Benchmark for C2H3AgN3O4Re (P-1)

Volume: calculated: r²SCAN+rVV10 11.71 Å³/atom | lab: 12.30 Å³/atom (296 K, diffraction)